Relaxed structures from a DFT study of Rh on Zr's site in ZrSiO4 (I41/amd)

They can include metastable forms and reference structures, such as a clean host or a free molecule. Learned potentials proposed many of the starting structures, and made any amorphous part.

A periodic cell (O168RhSi42Zr41, charge +2, atomic moments summing to 2.8 μB), relaxed in r2SCAN with forces of up to 0.14 eV/Å left:
252
Lattice="-13.2452 0 5.988 -6.6226 -13.2452 0 3.3113 3.3113 14.9701" pbc="T T T"
O -4.673 -8.278 0.358
Si -3.318 -4.973 0.747
O -6.621 -10.281 1.15
O -6.62 -12.727 1.166
O -9.933 -12.8 1.829
O -3.332 -6.202 1.815
O -3.31 -3.757 1.824
Zr -3.309 -1.656 2.244
Si -6.621 -11.53 2.259
Si -6.622 -5.028 2.255
O -7.809 -8.28 2.679
O -5.437 -8.279 2.678
O -5.404 -1.67 2.665
O -1.214 -1.637 2.665
O -12.022 -11.577 3.32
O -7.842 -11.538 3.317
O -5.401 -11.537 3.318
O -7.842 -5.021 3.315
O -5.401 -5.018 3.313
Zr -9.935 -11.596 3.749
Zr -9.936 -4.959 3.747
Zr -3.304 -4.96 3.743
Si -6.621 -1.661 3.742
Si -6.623 -8.28 3.828
O -9.913 -9.487 4.162
O -9.914 -7.068 4.161
O -3.332 -7.069 4.157
O -9.929 -2.876 4.17
O -3.31 -2.874 4.162
O -3.31 -0.435 4.165
O -13.266 -9.494 4.819
O -6.624 -9.508 4.841
O -13.266 -7.066 4.818
O -6.625 -7.05 4.839
O -6.622 -2.882 4.811
O -6.621 -0.438 4.811
O 0.004 -0.427 4.812
Zr -13.247 -11.592 5.243
Zr -13.248 -4.966 5.243
Si -9.932 -1.652 5.241
Si -3.309 -1.656 5.238
Zr -6.619 -11.608 5.262
Si -9.928 -8.277 5.252
Zr -6.621 -4.949 5.256
O -17.787 -11.587 5.668
O -15.344 -11.584 5.663
O -11.152 -11.578 5.662
O -8.713 -11.59 5.665
O -11.153 -4.975 5.662
O -8.714 -4.965 5.662
O -4.529 -4.964 5.657
O -2.089 -4.973 5.653
O -15.444 -8.278 6.32
O -11.16 -8.277 6.307
O -8.707 -8.277 6.32
O -4.538 -8.281 6.317
O -8.712 -1.651 6.313
O -4.53 -1.655 6.308
O -2.088 -1.653 6.308
O -11.153 -1.646 6.312
Si -16.562 -11.585 6.737
Si -9.933 -11.585 6.739
Zr -13.249 -8.277 6.719
Si -9.934 -4.967 6.738
Si -3.306 -4.968 6.727
Zr -13.24 -1.649 6.748
Zr -6.62 -1.649 6.742
Zr -6.618 -8.278 6.788
O -13.255 -10.359 7.159
O -6.621 -10.376 7.174
O -13.253 -6.189 7.156
O -6.625 -6.181 7.166
O -13.244 -3.742 7.161
O -6.626 -3.743 7.159
O -6.622 0.445 7.158
O 0.003 0.431 7.167
O -16.577 -10.354 7.802
O -9.929 -10.365 7.811
O -9.93 -6.187 7.81
O -3.31 -6.189 7.8
O -9.936 -3.745 7.807
O -3.305 -3.748 7.799
O -9.935 0.447 7.816
O -3.311 0.438 7.808
Si -13.245 -11.581 8.232
Zr -9.933 -8.275 8.247
Zr -3.302 -8.282 8.233
Si -13.243 -4.968 8.23
Si -6.625 -4.96 8.236
Zr -9.928 -1.655 8.234
Zr -3.308 -1.652 8.225
Si 0.003 1.648 8.245
Zr -16.493 -8.279 8.253
O -14.453 -8.277 8.65
O -12.025 -8.276 8.643
O -7.833 -8.277 8.674
O -5.4 -8.275 8.671
O -5.4 -1.655 8.658
O -1.216 -1.661 8.658
O -12.027 -1.636 8.651
O -7.838 -1.65 8.66
O -14.468 -11.577 9.302
O -12.026 -11.584 9.305
O -14.466 -4.975 9.298
O -12.025 -4.967 9.304
O -7.842 -4.961 9.309
O -5.402 -4.962 9.3
O 1.223 1.648 9.315
O -1.218 1.651 9.315
Zr -16.55 -11.598 9.736
Zr -9.933 -11.584 9.734
Si -13.228 -8.277 9.731
Zr -9.932 -4.966 9.731
Zr -3.308 -4.967 9.696
Si -6.618 -1.653 9.732
Si 0.002 -1.66 9.732
Si -13.242 -1.649 9.73
Si -6.615 -8.277 9.751
O -16.576 -9.489 10.146
O -9.932 -9.495 10.159
O -9.931 -7.055 10.158
O -3.307 -7.055 10.153
O -9.933 -2.874 10.153
O -3.308 -2.881 10.153
O -9.936 -0.435 10.159
O -3.31 -0.434 10.152
O -13.24 -9.496 10.799
O -6.615 -9.497 10.818
O -13.24 -7.057 10.796
O -6.619 -7.055 10.819
O -13.243 -2.872 10.796
O -6.619 -2.872 10.809
O -6.618 -0.432 10.805
O 0.001 -0.442 10.809
Zr -13.24 -11.586 11.229
Si -16.563 -8.279 11.236
Si -9.93 -8.274 11.231
Si -3.308 -8.279 11.218
Zr -13.235 -4.969 11.225
Zr -6.619 -4.963 11.22
Si -9.933 -1.658 11.229
Si -3.309 -1.656 11.215
Zr 0.002 1.653 11.231
O -15.336 -11.585 11.65
O -4.527 -4.969 11.618
O -2.091 -4.97 11.617
O -17.774 -11.592 11.655
O -11.139 -4.965 11.655
O -8.692 -4.965 11.661
O -4.528 1.657 11.656
O -2.088 1.658 11.659
O 2.094 1.652 11.659
O -15.338 -8.28 12.295
O -11.147 -8.275 12.306
O -8.709 -8.274 12.305
O -4.523 -8.283 12.301
O -11.151 -1.658 12.304
O -8.711 -1.661 12.301
O -4.525 -1.649 12.298
O -2.093 -1.649 12.297
Zr -13.239 -8.278 12.723
Zr -6.625 -8.279 12.735
Si -9.916 -4.966 12.724
Si -3.309 -4.969 12.679
Zr -13.242 -1.664 12.729
Zr -6.627 -1.652 12.726
Zr 0.006 -1.657 12.724
Si -9.93 1.655 12.727
Si -3.309 1.665 12.727
O -13.234 -6.189 13.141
O -13.235 -3.75 13.141
O -13.241 -10.37 13.151
O -6.616 -10.369 13.158
O -6.544 -6.186 13.167
O -6.544 -3.745 13.164
O -6.617 0.433 13.15
O 0.001 0.432 13.155
O -3.31 -6.222 13.697
O -3.312 -3.705 13.685
O -16.556 -10.37 13.799
O -9.929 -10.371 13.809
O -9.908 -6.18 13.805
O -9.909 -3.753 13.806
O -9.926 0.435 13.8
O -3.309 0.442 13.804
Zr -9.93 -8.279 14.223
Zr -3.308 -8.304 14.201
Si -13.232 -4.97 14.212
Si -6.509 -4.965 14.228
Zr -9.93 -1.655 14.222
Zr -3.311 -1.628 14.2
Si -6.618 1.655 14.223
Si 0.003 1.654 14.226
O -14.461 -8.276 14.643
O -12.019 -8.276 14.649
O -7.832 -1.664 14.647
O -1.231 -1.66 14.65
O -7.831 -8.271 14.65
O -5.387 -8.274 14.656
O -12.021 -1.663 14.65
O -5.388 -1.659 14.652
O -14.451 -4.969 15.284
O -12.01 -4.97 15.286
O -7.734 -4.967 15.307
O -5.261 -4.966 15.332
O -5.397 1.647 15.296
O -1.217 1.648 15.3
O -7.837 1.652 15.298
O 1.224 1.661 15.299
Si -13.242 -8.278 15.718
Si -6.613 -8.272 15.723
Zr -9.93 -4.969 15.697
Si -6.613 -1.663 15.72
Zr -9.932 1.65 15.722
Zr -3.31 1.652 15.729
Rh -3.311 -4.969 16.031
O -16.551 -9.501 16.143
O -9.929 -9.501 16.149
O -9.922 -7.055 16.143
O -3.31 -2.966 16.116
O -9.922 -2.888 16.144
O -3.311 -0.517 16.135
O -9.928 -0.445 16.146
O -13.242 -9.498 16.792
O -13.241 -7.06 16.794
O -6.601 -7.042 16.79
O -13.241 -2.88 16.795
O -6.6 -2.893 16.787
O -6.62 -0.449 16.8
Si -9.93 -8.275 17.216
Zr -13.249 -4.969 17.203
Zr -6.688 -4.966 17.239
Si -9.93 -1.667 17.216
Zr -6.623 1.653 17.213
O -11.171 -4.97 17.637
O -8.732 -4.97 17.64
O -4.526 1.64 17.635
O -8.711 1.651 17.645
O -15.337 -8.285 18.287
O -11.151 -8.273 18.289
O -11.15 -1.665 18.29
O -8.711 -1.672 18.291
Zr -13.239 -8.281 18.712
Si -9.963 -4.969 18.712
Si -9.931 1.648 18.715
O -13.318 -6.188 19.15
O -13.32 -3.748 19.149
O -6.621 2.877 19.135
O -9.932 0.435 19.794
O -9.931 2.87 19.793
Si -13.358 -4.968 20.212
O -12.032 -1.664 20.633

A periodic cell (O168RhSi42Zr41, charge -5), relaxed in r2SCAN:
252
Lattice="-13.2452 0 5.988 -6.6226 -13.2452 0 3.3113 3.3113 14.9701" pbc="T T T"
O -4.538 -8.38 0.303
Si -3.31 -4.963 0.741
O -6.623 -12.903 1.303
O -6.626 -10.435 1.496
O -9.911 -12.814 1.82
O -3.316 -6.181 1.813
O -3.321 -3.749 1.827
Si -6.62 -4.98 2.203
Zr -3.308 -1.653 2.254
Si -6.627 -11.725 2.387
O -1.235 -1.686 2.708
O -5.388 -1.604 2.693
O -7.963 -8.253 2.865
O -5.3 -8.248 2.864
O -12.034 -11.606 3.319
O -7.833 -4.997 3.315
O -5.408 -5.002 3.318
O -7.857 -11.728 3.451
Si -6.632 -8.295 3.728
Zr -9.926 -4.981 3.73
Zr -3.322 -4.982 3.743
Si -6.619 -1.645 3.745
Zr -9.943 -11.584 3.764
O -9.995 -9.515 4.204
O -10.006 -7.034 4.196
O -3.257 -7.031 4.208
O -9.927 -2.886 4.169
O -3.322 -2.881 4.179
O -3.324 -0.437 4.187
O -13.236 -9.485 4.804
O -6.631 -9.521 4.837
O -13.23 -7.046 4.811
O -6.617 -2.875 4.803
O -6.627 -0.435 4.834
O -6.632 -7.075 4.85
O -0.004 -0.475 4.861
Zr -13.274 -11.577 5.232
Si -9.968 -8.272 5.238
Zr -6.62 -4.994 5.215
Zr -13.246 -4.944 5.23
Si -9.924 -1.669 5.242
Si -3.314 -1.66 5.249
Zr -6.63 -11.594 5.296
O -15.332 -11.586 5.699
O -11.181 -11.592 5.674
O -8.736 -11.578 5.711
O -17.776 -11.514 5.676
O -8.715 -4.961 5.665
O -4.53 -4.954 5.67
O -11.155 -4.945 5.669
O -2.086 -4.937 5.676
O -15.344 -8.275 6.267
O -11.178 -8.272 6.331
O -8.743 -8.275 6.307
O -4.535 -8.269 6.321
O -11.131 -1.684 6.326
O -8.705 -1.667 6.314
O -4.535 -1.656 6.318
O -2.093 -1.655 6.32
Zr -13.288 -8.265 6.732
Zr -6.626 -8.275 6.717
Si -9.935 -4.956 6.735
Si -3.31 -4.952 6.748
Zr -6.623 -1.656 6.735
Zr -13.247 -1.61 6.698
Si -16.569 -11.574 6.75
Si -9.969 -11.579 6.75
O -6.63 -3.741 7.145
O -13.253 -10.363 7.162
O -6.648 -10.368 7.186
O -13.243 -6.179 7.166
O -6.633 -6.179 7.155
O -13.241 -3.738 7.155
O -6.631 0.438 7.173
O 0.012 0.437 7.187
O -9.97 -10.362 7.822
O -9.945 -6.176 7.806
O -3.308 -6.171 7.807
O -9.927 -3.743 7.816
O -3.313 -3.723 7.81
O -9.957 0.431 7.806
O -3.345 0.442 7.807
O -16.559 -10.39 7.863
Si -13.257 -11.581 8.235
Zr -16.675 -8.283 8.215
Zr -9.957 -8.269 8.225
Si -13.244 -4.951 8.228
Si -6.628 -4.957 8.22
Zr -9.946 -1.646 8.237
Zr -3.316 -8.256 8.316
Zr -3.314 -1.645 8.259
Si -0.003 1.661 8.256
O -14.496 -8.276 8.639
O -7.875 -8.252 8.629
O -5.441 -8.289 8.649
O -7.854 -1.663 8.646
O -12.05 -8.271 8.667
O -12.012 -1.682 8.696
O -5.419 -1.641 8.656
O -1.207 -1.636 8.657
O -14.473 -11.581 9.308
O -12.037 -11.574 9.308
O -14.463 -4.955 9.304
O -12.024 -4.96 9.306
O -7.85 -4.953 9.287
O -5.405 -4.946 9.275
O -1.238 1.626 9.299
O 1.218 1.695 9.317
O -18.642 -11.727 9.441
Si -13.288 -8.275 9.719
Si -6.664 -8.287 9.716
Zr -9.921 -4.957 9.738
Si -13.247 -1.672 9.744
Si -6.641 -1.64 9.725
Si 0.018 -1.633 9.727
Zr -3.316 1.655 9.739
Zr -16.564 -11.57 9.766
Zr -3.305 -4.941 9.778
O -3.314 -7.033 10.115
O -3.319 -0.412 10.106
O -16.521 -9.505 10.203
O -9.943 -9.485 10.153
O -9.941 -7.048 10.151
O -9.927 -2.867 10.167
O -3.309 -2.815 10.154
O -9.91 -0.429 10.165
O -6.778 -9.53 10.746
O -13.27 -9.492 10.799
O -13.27 -7.054 10.792
O -6.65 -7.058 10.77
O -13.242 -2.895 10.815
O -6.635 -2.852 10.798
O -6.692 -0.402 10.768
O 0.074 -0.398 10.771
Zr -13.253 -11.583 11.23
Si -16.55 -8.265 11.249
Si -9.935 -8.268 11.227
Zr -13.248 -4.971 11.227
Zr -6.567 -4.964 11.215
Si -9.921 -1.645 11.238
Zr 0.003 1.673 11.238
Si -3.309 -1.605 11.25
Si -3.315 -8.093 11.406
O -8.714 -4.947 11.644
O -4.548 -4.898 11.587
O -2.067 -4.901 11.587
O -17.773 -11.572 11.709
O -15.335 -11.574 11.67
O -11.151 -4.958 11.655
O -4.538 1.664 11.656
O -2.105 1.65 11.651
O 2.097 1.703 11.665
O -4.706 -8.59 12.12
O -4.604 -1.384 12.196
O -2.013 -1.385 12.195
O -15.329 -8.266 12.323
O -11.168 -8.262 12.279
O -8.728 -8.26 12.305
O -11.148 -1.642 12.3
O -8.708 -1.64 12.311
O -3.313 -6.762 12.631
Zr -13.256 -8.271 12.729
Zr -6.573 -8.293 12.702
Si -9.923 -4.947 12.726
Zr -13.239 -1.66 12.73
Zr -6.594 -1.643 12.717
Zr -0.017 -1.643 12.713
Si -3.316 1.651 12.735
Si -16.544 -11.569 12.758
Si -3.307 -4.995 12.788
O -13.232 -6.176 13.138
O -6.619 -6.182 13.098
O -13.227 -3.742 13.145
O -6.598 -3.737 13.144
O -3.309 -3.312 13.119
O 0.036 0.45 13.147
O -6.668 0.458 13.141
O -13.233 -10.36 13.155
O -6.673 -10.375 13.162
O -16.536 -10.344 13.815
O -9.941 -10.348 13.778
O -9.93 -6.171 13.793
O -9.931 -3.724 13.793
O -9.921 0.457 13.818
O -3.309 0.462 13.832
Zr -9.915 -8.268 14.213
Si -13.224 -4.961 14.217
Si -6.594 -4.982 14.199
Zr -3.305 -1.715 14.208
Zr -9.919 -1.619 14.236
Si -6.629 1.663 14.225
Si -0.006 1.655 14.231
Zr -3.315 -7.759 14.468
O -14.432 -8.284 14.646
O -12.005 -8.248 14.617
O -12.017 -1.656 14.633
O -5.421 -1.612 14.614
O -1.19 -1.617 14.616
O -7.85 -8.274 14.675
O -5.409 -8.204 14.656
O -7.847 -1.644 14.659
Rh -3.312 -5.312 15.011
O -5.398 -5.07 15.27
O -14.453 -4.951 15.264
O -12.006 -4.957 15.283
O -7.84 -4.96 15.251
O -5.403 1.633 15.283
O 1.202 1.639 15.312
O -7.839 1.683 15.307
O -1.222 1.657 15.305
Si -13.209 -8.285 15.711
Si -6.618 -8.266 15.73
Zr -9.907 -4.948 15.727
Si -6.611 -1.644 15.711
Zr -3.316 1.651 15.721
Zr -9.932 1.788 15.767
O -3.309 -2.781 16.026
O -9.942 -9.485 16.137
O -16.558 -9.406 16.14
O -9.934 -7.047 16.148
O -9.93 -2.843 16.14
O -9.936 -0.396 16.151
O -3.301 -0.331 16.254
O -13.099 -9.529 16.738
O -13.219 -7.059 16.767
O -6.633 -7.081 16.84
O -6.608 -2.865 16.778
O -13.232 -2.849 16.783
O -6.611 -0.427 16.789
Si -9.943 -8.273 17.216
Zr -13.282 -4.961 17.207
Zr -6.521 -4.974 17.186
Si -9.933 -1.619 17.213
Zr -6.617 1.67 17.219
O -8.697 -4.955 17.622
O -11.141 -4.94 17.635
O -8.708 1.688 17.655
O -4.532 1.687 17.655
O -15.17 -8.593 18.109
O -11.15 -8.27 18.301
O -11.148 -1.649 18.289
O -8.707 -1.643 18.279
Zr -13.305 -8.296 18.694
Si -9.915 -4.95 18.697
Si -9.93 1.721 18.744
O -13.249 -6.185 19.089
O -13.268 -3.738 19.131
O -6.587 2.861 19.15
O -9.932 0.426 19.748
O -9.931 2.862 19.869
Si -13.279 -4.982 20.186
O -12.008 -1.652 20.647

A periodic cell (O168RhSi42Zr41, charge -4, atomic moments summing to 1.1 μB), relaxed in r2SCAN:
252
Lattice="-13.2452 0 5.988 -6.6226 -13.2452 0 3.3113 3.3113 14.9701" pbc="T T T"
O -4.451 -8.331 0.345
Si -3.304 -4.965 0.75
O -6.624 -10.468 1.161
O -6.621 -12.905 1.293
O -9.914 -12.817 1.814
O -3.295 -6.173 1.831
O -3.313 -3.745 1.826
Si -6.621 -4.958 2.233
Zr -3.311 -1.656 2.25
Si -6.624 -11.622 2.267
O -1.23 -1.693 2.693
O -5.39 -1.617 2.69
O -7.955 -8.289 2.856
O -5.298 -8.289 2.857
O -12.03 -11.608 3.315
O -7.837 -4.962 3.334
O -5.406 -4.965 3.335
O -7.843 -11.587 3.352
Zr -9.937 -11.575 3.742
Si -6.627 -8.279 3.728
Zr -9.929 -4.98 3.739
Zr -3.319 -4.979 3.748
Si -6.62 -1.645 3.744
O -9.997 -9.518 4.202
O -9.99 -7.034 4.199
O -3.262 -7.031 4.208
O -9.932 -2.886 4.172
O -3.316 -2.875 4.176
O -3.305 -0.431 4.174
O -13.213 -9.491 4.803
O -6.627 -7.056 4.84
O -13.214 -7.043 4.806
O -6.618 -2.866 4.817
O -6.626 -0.432 4.828
O -0.003 -0.438 4.817
O -6.626 -9.494 4.851
Zr -13.257 -11.576 5.231
Zr -6.626 -11.565 5.246
Si -9.954 -8.275 5.236
Zr -6.621 -4.981 5.23
Zr -13.243 -4.948 5.232
Si -9.923 -1.671 5.245
Si -3.309 -1.652 5.242
O -17.769 -11.568 5.661
O -15.329 -11.591 5.679
O -11.166 -11.602 5.669
O -8.721 -11.589 5.677
O -8.714 -4.961 5.675
O -4.53 -4.954 5.675
O -11.156 -4.944 5.674
O -2.086 -4.94 5.678
O -15.274 -8.281 6.252
O -11.159 -8.273 6.333
O -8.73 -8.275 6.308
O -4.528 -8.272 6.317
O -11.137 -1.674 6.322
O -8.706 -1.671 6.32
O -4.529 -1.648 6.314
O -2.089 -1.649 6.314
Si -16.558 -11.585 6.739
Si -9.946 -11.588 6.737
Zr -13.259 -8.269 6.738
Zr -6.622 -8.272 6.717
Si -9.935 -4.959 6.741
Si -3.31 -4.956 6.748
Zr -6.621 -1.654 6.735
Zr -13.247 -1.634 6.729
O -13.241 -10.369 7.161
O -6.639 -10.368 7.174
O -13.235 -6.18 7.167
O -6.625 -6.179 7.163
O -13.242 -3.745 7.158
O -6.627 -3.739 7.162
O -6.626 0.435 7.168
O 0.009 0.44 7.165
O -16.532 -10.391 7.837
O -9.945 -10.369 7.809
O -9.943 -6.179 7.812
O -3.308 -6.174 7.811
O -9.926 -3.745 7.821
O -3.313 -3.727 7.809
O -9.947 0.428 7.802
O -3.323 0.439 7.806
Si -13.249 -11.586 8.233
Zr -16.653 -8.279 8.208
Zr -9.947 -8.273 8.223
Si -13.242 -4.958 8.233
Si -6.625 -4.961 8.231
Zr -3.312 -1.651 8.245
Zr -9.94 -1.65 8.238
Si -0.002 1.656 8.24
Zr -3.315 -8.264 8.286
O -14.48 -8.276 8.643
O -7.866 -8.253 8.641
O -5.43 -8.293 8.647
O -12.034 -8.276 8.674
O -12.013 -1.691 8.684
O -7.848 -1.652 8.656
O -5.41 -1.646 8.657
O -1.215 -1.643 8.656
O -18.649 -11.588 9.34
O -14.463 -11.594 9.31
O -12.028 -11.581 9.305
O -14.457 -4.952 9.311
O -12.023 -4.959 9.309
O -7.845 -4.967 9.301
O -5.402 -4.952 9.291
O -1.232 1.629 9.296
O 1.215 1.674 9.313
Zr -16.561 -11.566 9.741
Si -13.276 -8.276 9.723
Si -6.649 -8.29 9.717
Zr -9.924 -4.963 9.741
Si -13.246 -1.661 9.736
Si -6.63 -1.648 9.73
Si 0.006 -1.645 9.729
Zr -3.312 1.657 9.734
Zr -3.309 -4.949 9.773
O -3.314 -7.052 10.117
O -3.311 -2.836 10.14
O -3.319 -0.419 10.135
O -16.503 -9.512 10.199
O -9.938 -9.496 10.151
O -9.94 -7.055 10.154
O -9.925 -2.868 10.167
O -9.927 -0.427 10.157
O -13.261 -9.495 10.801
O -6.74 -9.529 10.757
O -13.26 -7.055 10.798
O -6.612 -7.072 10.787
O -13.242 -2.874 10.818
O -6.639 -2.866 10.796
O -6.643 -0.421 10.789
O 0.024 -0.42 10.79
Zr -13.251 -11.587 11.232
Si -16.546 -8.27 11.241
Si -9.936 -8.277 11.225
Zr -13.249 -4.966 11.228
Zr -6.581 -4.968 11.228
Si -9.927 -1.642 11.233
Si -3.311 -1.63 11.233
Zr -0.003 1.66 11.234
Si -3.313 -8.16 11.355
O -11.156 -4.96 11.649
O -4.541 -4.898 11.618
O -2.078 -4.901 11.616
O -2.105 1.635 11.648
O -17.777 -11.584 11.67
O -15.336 -11.591 11.665
O -8.72 -4.961 11.651
O -4.537 1.649 11.655
O 2.092 1.694 11.668
O -4.652 -8.636 12.195
O -15.328 -8.269 12.32
O -11.164 -8.278 12.284
O -8.724 -8.272 12.298
O -11.154 -1.637 12.295
O -8.712 -1.638 12.306
O -4.564 -1.571 12.251
O -2.059 -1.572 12.25
O -3.315 -6.802 12.63
Si -16.556 -11.581 12.738
Zr -13.254 -8.274 12.727
Zr -6.591 -8.306 12.705
Si -9.936 -4.955 12.728
Zr -6.605 -1.659 12.726
Zr -0.013 -1.663 12.724
Zr -13.241 -1.647 12.724
Si -3.316 1.631 12.735
Si -3.309 -5.12 12.773
O -13.242 -6.177 13.142
O -6.62 -6.193 13.114
O -6.639 -3.749 13.139
O -6.65 0.444 13.144
O 0.016 0.432 13.148
O -13.238 -10.368 13.151
O -6.679 -10.39 13.153
O -13.234 -3.739 13.151
O -3.31 -3.597 13.507
O -16.554 -10.357 13.802
O -9.939 -10.368 13.78
O -9.956 -6.183 13.787
O -9.959 -3.727 13.789
O -9.937 0.45 13.807
O -3.312 0.429 13.816
Zr -9.922 -8.275 14.212
Si -13.239 -4.961 14.221
Si -6.647 -4.982 14.21
Zr -9.929 -1.63 14.232
Si -0.01 1.643 14.227
Si -6.63 1.656 14.224
Zr -3.312 -8.087 14.254
Zr -3.308 -1.76 14.256
O -14.441 -8.292 14.642
O -12.012 -8.256 14.626
O -5.41 -8.26 14.638
O -12.026 -1.645 14.637
O -5.428 -1.629 14.626
O -1.19 -1.634 14.63
O -7.847 -8.282 14.654
O -7.854 -1.649 14.657
Rh -3.312 -5.262 15.067
O -7.91 -4.966 15.232
O -14.466 -4.955 15.275
O -12.027 -4.968 15.294
O -5.486 -5.019 15.31
O -5.407 1.639 15.286
O -1.223 1.648 15.305
O 1.208 1.642 15.3
O -7.846 1.672 15.3
Si -13.222 -8.289 15.711
Si -6.621 -8.277 15.717
Zr -9.931 -4.955 15.732
Si -6.623 -1.647 15.718
Zr -3.317 1.643 15.714
Zr -9.936 1.753 15.751
O -9.938 -9.493 16.133
O -16.558 -9.425 16.13
O -9.938 -7.057 16.142
O -9.944 -2.844 16.143
O -3.31 -2.789 16.094
O -9.94 -0.399 16.149
O -3.305 -0.348 16.225
O -13.135 -9.526 16.752
O -13.256 -7.071 16.78
O -6.648 -7.081 16.812
O -13.231 -2.865 16.781
O -6.633 -2.857 16.796
O -6.62 -0.425 16.789
Si -9.938 -8.279 17.211
Zr -13.276 -4.967 17.218
Zr -6.534 -4.969 17.181
Si -9.937 -1.62 17.215
Zr -6.618 1.661 17.221
O -11.147 -4.957 17.647
O -8.702 -4.954 17.618
O -8.713 1.689 17.657
O -4.532 1.676 17.651
O -15.221 -8.634 18.187
O -11.149 -8.274 18.292
O -11.154 -1.639 18.291
O -8.715 -1.63 18.286
Zr -13.281 -8.305 18.698
Si -9.909 -4.953 18.701
Si -9.933 1.722 18.74
O -13.251 -6.195 19.106
O -13.233 -3.75 19.129
O -6.577 2.856 19.148
O -9.933 0.453 19.77
O -9.932 2.89 19.863
Si -13.226 -4.983 20.199
O -12.008 -1.656 20.646
